Simulation summary

formula; symmetry; system; expt.; method; remark; result
trigonal Hf₃Pb₃C₄Ge₂; P3m1; -; -; rev-vdW-DF2; -; volume 20 Å³ per atom
orthorhombic ordered SnS₀.₅Se₀.₅; Pmn2₁; uniaxially strained by +0.5% along [001]; -; rev-vdW-DF2; -; "longest distance from S to its first shell of neighbours 2.710 Å; mean transverse strain -0.169 %"
trigonal Ag₃HBr₂; P3̄m1; -; -; SevenNet-0 (machine-learned potential); -; lowest optical phonon at the zone centre (negative if imaginary) -486.6 cm⁻¹
orthorhombic Zr₂CoNiIn; Cmmm; ε_biax = +0.75% in the (001) plane; -; PET-OMat-S (machine-learned potential); -; "energy relative to the unstrained cell 0.971 meV/atom; mean in-plane stress, positive in tension 1.198 GPa"
Cd4Hg2SSe5; P3m1; -0.8% biaxial strain in the (11-20) plane; -; PBE+D3; -; volume 28 Å³ per atom
CaCu5-type LaCo₅; -; -; density = 8.03 g/cm³ (approximate), a = 5.12, c = 3.98 Å; PBEsol; -; "density 8.720 g/cm³; mean distance to the nearest neighbour 2.494 Å; lattice constant a 4.928 Å; lattice constant c 3.926 Å; mean distance from the La site to its 18 nearest neighbours 3.049 Å"
4H-silicon carbide; -; -; SiC (cubic, F-43m): smallest direct gap = 6.0 eV (300 K); r²SCAN+rVV10; -; calculated smallest direct gap 3.746 eV
rhombohedral MgZnGe₂O₆; R3; -; -; MACE-MPA-0+D3(BJ) (machine-learned potential); -; lowest optical phonon at the zone centre (negative if imaginary) 135.2 cm⁻¹
CsLi6BiO6; R-3m; -; -; revPBE+D3(BJ); doubtful: it includes the strain energy of another functional's geometry; energy of formation -1.7 eV per atom
Rh2O3(II)-type indium oxide; -; applied [010]–[100] shear of +2.25%; unstrained In2O3 (Ia-3): band gap = 2.6 eV (298 K, indirect); PBE; -; calculated band gap 0.7 eV
As2Te2Se; R3m; on the lattice of As2Te2S; unstrained As2Te2Se (amorphous): optical gap = 0.89 eV (optical absorption edge); mBJ; -; calculated band gap 0.0 eV
orthorhombic NbCd; Pmma; -; -; PBEsol; -; energy of formation 0.2 eV per atom
monoclinic TiIr₃O₈; C2/m; +3.6% [010] uniaxial strain, lateral dimensions fixed; -; PBE; -; calculated band gap 0.0 eV
cubic strontium zirconate; -; -; -; PBEsol; doubtful; hole mass (harmonic mean over directions) 1.230 m_e
CsLi3S2; P-3m1; +2% biaxial strain in the (0001) plane; -; LDA; -; calculated band gap 2.4 eV
berndtite (tin disulfide); P3̄m1; -; -; rev-vdW-DF2; -; lowest optical phonon at the zone centre (negative if imaginary) 185.9 cm⁻¹
rhombohedral ordered Sn₀.₂₅Si₀.₇₅O₂; R3m; -; -; MACE-MPA-0 (machine-learned potential); without LO-TO splitting; top optical phonon 1196 cm⁻¹
h-boron nitride; -; ε_biax = -1.2% in the (0001) plane; unstrained BN (hexagonal (α-BN), P63/mmc): band gap = 6.0 eV (approximate); PBE0@PBE; -; calculated band gap 5.6 eV
hexagonal tin dioxide (SnO₂); P6₃/mmc; -; SnO2 (phase not stated): band gap = 3.6 eV (macroscopic bulk); revPBE; -; calculated band gap 1.7 eV
tetragonal BaAl₂HfO₆; P4/mmm; -; -; HSE06@PBE; -; calculated band gap 3.8 eV
monoclinic ordered Ge₁.₅Si₁.₅N₄; Pm; ε_biax = -1.5% in the (001) plane; -; MACE-MPA-0 (machine-learned potential); -; volume 11 Å³ per atom
tetragonal Ba₂RuTaO₆; P4/mmm; -; -; PW91; -; net moment 0.1 μB per atom
hexagonal potassium bismuthide; P6₃/mmc; -; -; revPBE; without LO-TO splitting; top optical phonon 125 cm⁻¹
cubic K₂AgMnF₆; Fm3̄m; -; -; PBE; -; "density 3.634 g/cm³; mean distance to the nearest neighbour 2.224 Å; lattice constant a 8.658 Å; mean distance from the Mn site to its 6 nearest neighbours 1.963 Å"
orthorhombic ordered Sn₀.₄Ge₀.₂Si₀.₄; Imm2; -; -; PET-OMAD-S (machine-learned potential); -; volume 26 Å³ per atom
AgCuBr2; R3m; +0.75% uniaxial strain along [0001]; -; PBE; -; "hole mass (harmonic mean over directions) 0.516 m_e; energy relative to the unstrained cell 0.155 meV/atom; uniaxial stress, positive in tension 0.255 GPa"
Cu2CdZn2O5; R3m; -; -; MACE-MPA-0 (machine-learned potential); -; "elastic constant C44 18.29 GPa; Poisson's ratio (Hill average) 0.399; longitudinal speed of sound in a polycrystal 5.020 km/s; transverse speed of sound in a polycrystal 2.061 km/s; elastic Debye temperature 295.6 K"
2H-chromium diselenide; -; ε_biax = -1% in the (0001) plane; -; LDA; -; volume 18 Å³ per atom
hexagonal TaV₂N₃; P6̄m2; -; -; MACE-MPA-0 (machine-learned potential); -; energy of formation -1.0 eV per atom
rhombohedral LaRh₃; R3̄m; pressurized to 12 GPa; -; PBE; -; density of states within about 0.4 eV of the Fermi level 0.894 states/eV per atom
orthorhombic BaSrHfPbO₆; Pmm2; -; -; r2SCAN; doubtful; volume 15 Å³ per atom
orthorhombic lithium chromium titanate (LiCrTiO₄); Imma; ε_biax = +1.6% in the (010) plane; -; MACE-MPA-0 (machine-learned potential); -; "energy relative to the unstrained cell 3.354 meV/atom; mean in-plane stress, positive in tension 3.120 GPa"